DFT results

1. Pt5B (space group P21/c): r2SCAN formation energy -0.1 eV per atom
2. CaMg2In5 (space group I4/mmm): r2SCAN permittivity at 633 nm (ε1) -29, permittivity at 633 nm (ε2) 20
3. Fe2TiV3(PO4)6 (space group P1): r²SCAN+U bulk modulus 144 GPa
4. ScHfNiPt (space group F-43m): r2SCAN interband ε2 (3 eV) 8.1, interband ε2 (5 eV) 9.3
5. TRHSe (space group C2/c): r2SCAN volume 17 Å³ per atom; vs observed: Rb3HSe2O8 (C2): volume 16.71 Å³/atom (4 K, diffraction)
6. NiIr4 (space group I4/m): r2SCAN elastic constant (C16) -40.3 GPa
7. YTi2Nb (space group P4/mmm): r2SCAN magnetic moment 0.0 μB per atom
8. CsBiO2 (space group C2/c): r2SCAN distance to the next valence band 0.56 eV